Within HSE06+D3, rock-salt RbF (space group Fm-3m) is found to have a formation enthalpy of -2.9 eV per atom. In the lab, it shows a formation enthalpy of -558 kJ/mol (298 K, thermochemical tables).